Computed values

With DD-r2SCANH, we obtain for neutral Ge_Li (site 2 of 2) in Li2PbGeCl6 [R3] (40-atom supercell) a calculated width of the largest electronic gap close to E_F of 3.814 eV, a calculated ε(lowest unoccupied) − ε(highest occupied) of 1.220 eV, a total spin moment m_s of the cell of 1 μB and a largest local magnetic moment (spin contribution) of 0.114 μB.
With HISS, we obtain for HP-Bi2O3 [P31c] a calculated width of the largest electronic gap close to E_F of 3.291 eV and a calculated ε(lowest unoccupied) − ε(highest occupied) of 3.291 eV. When Bi2O3 (α) is measured, the band gap is 2.85 eV (indirect).
Calculations on SnGe6Se3Te4 [Cm] with HSE06 yield a calculated width of the largest electronic gap close to E_F of 0.382 eV and a calculated ε(lowest unoccupied) − ε(highest occupied) of 0.382 eV.
Calculations on a neutral F interstitial in CsSnGaF6 [P1] (27-atom cell) with HSE06 yield a calculated width of the largest electronic gap close to E_F of 2.667 eV, a calculated ε(lowest unoccupied) − ε(highest occupied) of 1.692 eV and a total spin moment m_s of the cell of 1 μB.
Calculations on Bi substituting for In in CuAu-ordered CuInS2 [P-4m2] (1 in 8) with r2SCAN yield a calculated width of the largest electronic gap close to E_F of 0.690 eV and a calculated ε(lowest unoccupied) − ε(highest occupied) of 0.690 eV. When undoped CuInS2 (chalcopyrite, I-42d) is measured, the band gap is 1.5 eV (298 K).
Calculations on Rb3ZnH5 [I4/mcm] with GW (G0W0@HSE06) yield a calculated width of the largest electronic gap close to E_F of 5.929 eV and a calculated ε(lowest unoccupied) − ε(highest occupied) of 5.929 eV.
With HISS, we obtain for K4BaU3O12 [Im-3m] a calculated width of the largest electronic gap close to E_F of 4.952 eV and a calculated ε(lowest unoccupied) − ε(highest occupied) of 4.952 eV.
Calculations on neutral In_Ba (site 2 of 2) in Ba3In2WO9 [P-3m1] (45-atom supercell) with PBEsol (remark: doubtful) yield a calculated width of the largest electronic gap close to E_F of 1.153 eV.
With HSE06, we obtain for Se substituting for Sn in rutile SnO2 [P42/mnm] (1 in 8) a calculated width of the largest electronic gap close to E_F of 2.775 eV and a calculated ε(lowest unoccupied) − ε(highest occupied) of 2.775 eV. As measured, undoped SnO2 (P42/mnm) has a band gap of 3.5 eV (approximate).
With r2SCAN, we obtain for neutral Na_i in NaBaZrNbO6 [F-43m] (30-atom supercell) a calculated width of the largest electronic gap close to E_F of 2.856 eV and a calculated ε(lowest unoccupied) − ε(highest occupied) of 0.000 eV.
Calculations on neutral v_S (site 3 of 3) in BaSbGaS4 [P2_1/m] (28-atom supercell) with DD-RSH-CAM yield a calculated width of the largest electronic gap close to E_F of 2.977 eV and a calculated ε(lowest unoccupied) − ε(highest occupied) of 2.977 eV.
With DD-RSH-CAM, we obtain for ScAlN2 [Pmc2_1] a calculated width of the largest electronic gap close to E_F of 3.471 eV and a calculated ε(lowest unoccupied) − ε(highest occupied) of 3.471 eV.
Calculations on Ba8Sb4OH2 [I4/mmm] with TASK yield a calculated width of the largest electronic gap close to E_F of 1.715 eV and a calculated ε(lowest unoccupied) − ε(highest occupied) of 1.715 eV.
With B3LYP, we obtain for Ga6NPAs4 [Cm] (remark: doubtful) a calculated width of the largest electronic gap close to E_F of 0.334 eV and a calculated ε(lowest unoccupied) − ε(highest occupied) of 0.334 eV.
With HSE06, we obtain for Hg5ZnS3Se3 [P3m1] a calculated width of the largest electronic gap close to E_F of 0.282 eV and a calculated ε(lowest unoccupied) − ε(highest occupied) of 0.282 eV.
With WC, we obtain for BaCu2S2 [I4/mmm] (remark: doubtful) a calculated width of the largest electronic gap close to E_F of 0.457 eV. When BaCu2S2 (phase not stated) is measured, the band gap is 2.3 eV.
Calculations on neutral v_Cl in RbLi2InCl6 [R-3] (30-atom supercell) with r2SCAN+D3(BJ)-ATM yield a calculated width of the largest electronic gap close to E_F of 2.477 eV and a calculated ε(lowest unoccupied) − ε(highest occupied) of 0.971 eV.
Calculations on O_F (next to 1 Co and 2 Mg) in MgCoF4 [Cmmm] (6.25% O doping, +1% biaxial strain in the (001) plane ({001} in the parent tetragonal cell)) with WC yield a calculated width of the largest electronic gap close to E_F of 0.497 eV and a calculated ε(lowest unoccupied) − ε(highest occupied) of 0.103 eV.
With HSE06, we obtain for Li5AuO4 [C2/m] a calculated width of the largest electronic gap close to E_F of 3.900 eV and a calculated ε(lowest unoccupied) − ε(highest occupied) of 3.900 eV.
Calculations on As_Se in Cu2HfS2Se [P-1] (on 1 of 4 sublattice sites) with HSE06 yield a calculated width of the largest electronic gap close to E_F of 0.785 eV and a calculated ε(lowest unoccupied) − ε(highest occupied) of 0.000 eV.
Calculations on As_Se in MgCd3Se4 [P-43m] (on 1 of 16 sublattice sites) with HSE06 yield a calculated width of the largest electronic gap close to E_F of 1.622 eV and a calculated ε(lowest unoccupied) − ε(highest occupied) of 0.000 eV.
With PBEsol, we obtain for neutral Cd_Te (site 4 of 4) in CdZn4SeTe4 [Cm] (30-atom supercell) a calculated width of the largest electronic gap close to E_F of 0.204 eV and a calculated ε(lowest unoccupied) − ε(highest occupied) of 0.000 eV.
With HISS, we obtain for neutral Se_Te (next to 1 Ga and 2 In) in InGa7Te2Se6 [P1] (32-atom supercell) a calculated width of the largest electronic gap close to E_F of 1.338 eV and a calculated ε(lowest unoccupied) − ε(highest occupied) of 1.338 eV.
With HISS, we obtain for neutral v_Ga (site 1 of 2) in Ga2AlN3 [C222_1] (48-atom supercell) a calculated width of the largest electronic gap close to E_F of 1.725 eV, a calculated ε(lowest unoccupied) − ε(highest occupied) of 1.451 eV, a total spin moment m_s of the cell of 3 μB and a largest local magnetic moment (spin contribution) of 0.591 μB. Experimentally, Ga2AlN3 (alloy, P63mc) has a band gap of 4.09 eV (film, photoluminescence peak).
Calculations on Si5CGe4 [I-4] with GFN1-xTB (tight binding) yield a calculated width of the largest electronic gap close to E_F of 0.599 eV and a calculated ε(lowest unoccupied) − ε(highest occupied) of 0.599 eV.
With vdW-DF-cx, we obtain for Cl substituting for S in CdZn3S2Te2 [P-4m2] (1 in 8) a calculated width of the largest electronic gap close to E_F of 0.877 eV and a calculated ε(lowest unoccupied) − ε(highest occupied) of 0.000 eV.
With r2SCAN, we obtain for Te_Nb in monoclinic GdNbO4 (on 1 of 4 sublattice sites) a calculated width of the largest electronic gap close to E_F of 1.835 eV and a calculated ε(lowest unoccupied) − ε(highest occupied) of 0.645 eV. In the lab, GdNbO4 (C2/c) shows an optical gap of 4.93 eV (from a fit that allows for excitons, at an unstated temperature, by diffuse reflectance, on a powder).
Calculations on H_O (site 2 of 2) in YBiV2O8 [I-4m2] (dopant: H, 12.5%) with HSE06 yield a calculated width of the largest electronic gap close to E_F of 2.892 eV, a calculated ε(lowest unoccupied) − ε(highest occupied) of 2.892 eV and a total spin moment m_s of the cell of 1 μB. When undoped Bi0.5Y0.5VO4 (alloy, I41/amd) is measured, the band gap is 2.7 eV (diffuse reflectance onset).
Calculations on In2Ga5P2As5 [P1] with evGW0@PBEsol yield a calculated width of the largest electronic gap close to E_F of 1.203 eV and a calculated ε(lowest unoccupied) − ε(highest occupied) of 1.203 eV.
With mBJ, we obtain for Sn_Li (site 1 of 3) in Li7TaO6 [R3] (on 1 of 14 sublattice sites) (remark: doubtful) a calculated width of the largest electronic gap close to E_F of 2.158 eV.
With r2SCANh, we obtain for Fe_Mg in wurtzite-stannite MgCu2SiS4 (on 1 of 4 sublattice sites) a calculated width of the largest electronic gap close to E_F of 1.964 eV, a calculated ε(lowest unoccupied) − ε(highest occupied) of 1.964 eV, a total spin moment m_s of the cell of 4 μB and a largest local magnetic moment (spin contribution) of 3.469 μB. Experimentally, undoped MgCu2SiS4 (Pmn21) has an optical gap of 3.2 eV (at an unstated temperature, by diffuse reflectance).
With HSE06, we obtain for neutral v_O (3-fold site) in La4Zr3O12 [R-3] (38-atom supercell) a calculated width of the largest electronic gap close to E_F of 3.048 eV and a calculated ε(lowest unoccupied) − ε(highest occupied) of 1.309 eV.